First-principles data

The (100) surface of RhNi3 (space group I4/mmm) (5.3 Å film) was studied in HSE06 (remark: doubtful), where its workfunction equals 4.28 eV.

The (110) surface of CoPt4 (space group I4/m, no. 87) (film thickness 12.9 Å) was studied in r2SCAN (remark: doubtful: it includes the strain energy of another functional's geometry), where its surface energy equals 2.23 J m-2.

Within LDA, the (001) surface of Ba2PdO3 (space group Immm) (13.2 Å film) (remark: doubtful: it includes the strain energy of another functional's geometry) is found to have a surface energy of 0.63 J m-2.

Ti6O (space group Cmmm, no. 65) was studied in r2SCAN, where its V/N equals 15.0 Å³ per atom. Experimentally, Ti6O (P-31m) has a volume of 15.43 Å³/atom (diffraction).

Within HSE06, the (100) surface of V5Ga3 (space group I-4m2, no. 119) (film thickness 7.3 Å) is found to have a calculated VBM–CBM gap of 0.00 eV.

The (11-20) surface of NaIBr2 (space group P63/mmc, no. 194) (film thickness 9.2 Å) was studied in LDA (remark: doubtful: it includes the strain energy of another functional's geometry), where its surface energy equals 0.19 J m-2.

Within optB88-vdW, Y3Al3In2N8 (space group P2/m, no. 10) is found to have an average electron effective mass of 0.69 m₀.

A neutral interstitial hydrogen atom in β-FeSO4 (48-site supercell) was studied in PBEsol, where its net spin magnetization integrated over the cell equals 31 μB and its maximum local spin moment equals 3.387 μB.

Within PBEsol, substitutional thallium on the indium site (site 1 of 2) in HfTiNi2Cu2In2 (space group P-4m2, no. 115) (1/8 substitution) is found to have a substitution energy E_sub of 0.80 eV.

Within LAK, As substituting for Si (site 2 of 3) in Sr2Pd3ZnSi4 (space group P-4m2) (25% As) is found to have a D(E) averaged from about 0.4 eV below to about 0.4 eV above EF of 0.403 states/eV per atom.

Within r2SCAN, a neutral Al-on-As antisite (site 7 of 7) in In3Al5PAs7 (space group Pm) (32-atom cell) is found to have an avg. 1NN radial relaxation around the defect (+ outward, − inward) of 0.075 Å and a maximum host-atom displacement Δr_max of 0.174 Å.

Within BEEF-vdW, substitutional chlorine on the boron site in PdNi2B (space group Cmcm, no. 63) (1/6 substitution) is found to have a D(E) averaged from about 0.4 eV below to about 0.4 eV above EF of 0.874 states/eV per atom.

Within PET-OMat-S (machine-learned potential), a neutral Pb-on-Te antisite (site 4 of 7) in Pb3CdSn3Te7 (space group P1) (28-atom cell, from the pure elements) is found to have a formation enthalpy of 1.84 eV.

Neutral antisite mercury on the zinc sublattice (site 3 of 4) in Cd3HgZn4S8 (space group Pm, no. 6) (32-site supercell) was studied in HSE06, where its calculated largest spacing between adjacent energy levels near the Fermi level equals 1.956 eV and its calculated energy of the lowest unoccupied state relative to the highest occupied state equals 1.956 eV.

Within BLYP, La2W2O9 (space group P-1) (remark: doubtful: it includes the strain energy of another functional's geometry) is found to have a ΔEf of -3.07 eV atom⁻¹. Measurements on it find a formation enthalpy of -3707 kJ/mol.

Within PBEsol, a neutral Al-on-Pt antisite in Pt2CuAl (space group P4/mmm) (32-atom cell, from the pure elements) is found to have a formation enthalpy of 0.69 eV.

Within LDA, the (100) surface of PdAg8 (space group I4/mmm) (8.6 Å film) is found to have a D(E) averaged from about 0.2 eV below to about 0.2 eV above EF of 0.322 states/eV per atom.

ScCr3W2 (space group Cm, no. 8) was studied in HSE06, where its calculated VBM–CBM gap equals 0.00 eV.

Within rVV10, substitutional indium on the chromium site in V2CrS6 (space group P-1, no. 2) (1/4 substitution) (remark: doubtful) is found to have a D(E) averaged from about 0.4 eV below to about 0.4 eV above EF of 0.478 states/eV per atom, a spin polarisation in the vicinity of the Fermi level of 7.55 %, a net spin magnetization integrated over the cell of 2.827 μB and a maximum local spin moment of 2.255 μB.

Within r2SCAN, the (001) surface of CeRuSn (space group C2/m, no. 12) (film thickness 14.4 Å) is found to have a D(E) averaged from about 0.2 eV below to about 0.2 eV above EF of 0.896 states/eV per atom.

Within PET-OMat-S+D3(BJ) (machine-learned potential), a neutral nitrogen monovacancy (site 6 of 6) in GaAl5N6 (space group P3m1, no. 156) (48-site supercell, all Δμ = 0 relative to the elemental phases) is found to have a formation enthalpy of 4.78 eV.

The (100) surface of CsRbOsO4 (space group I-4, no. 82) (film thickness 6.6 Å) was studied in HSEsol+SOC, where its calculated Eg (direct) equals 2.524 eV.

Within r2SCAN, the (110) surface of TaNi5 (space group C2/m, no. 12) (film thickness 12.8 Å) is found to have a D(E) averaged from about 0.2 eV below to about 0.2 eV above EF of 0.842 states/eV per atom.

Within HSE06, substitutional lanthanum on the barium site (4-fold site) in Ba5Ga2Sb (space group Fmmm, no. 69) (1/20 substitution) is found to have a D(E) averaged from about 0.4 eV below to about 0.4 eV above EF of 0.716 states/eV per atom.